Simulation summary

Q: What does PBE0@PBE give for Ge$_{5}$Si$_{7}$ (P3m1)?
A: The theoretical widest gap near the Fermi level is 1.612 eV and the theoretical gap between filled and empty levels is 1.612 eV.

Experiment gives Al0.5In0.5P (alloy, F-43m) a smallest direct gap of 2.69 eV (film, 5 K).
Task: estimate the PBE result for Zn substituting for In in CuPt-ordered InAlP2 (R3m) (1 in 7).
Answer: theoretical widest gap near the Fermi level 1.345 eV and theoretical gap between filled and empty levels 0.000 eV